Simulation summary

Formula  Space group  Functional  Result  observed
scandium orthoniobate  Pnc2  GW (G₀W₀@HSE06)  computed band gap 5.62 eV  ScNbO4 (monoclinic wolframite-type, P2/c): band gap = 4.8 eV (powder, UV-vis diffuse reflectance)
LiH  R3m  DFT (r2SCAN)  static dielectric constant 12.9  LiH (Fm-3m): static permittivity = 13.2 (298 K, lithium-6 isotope)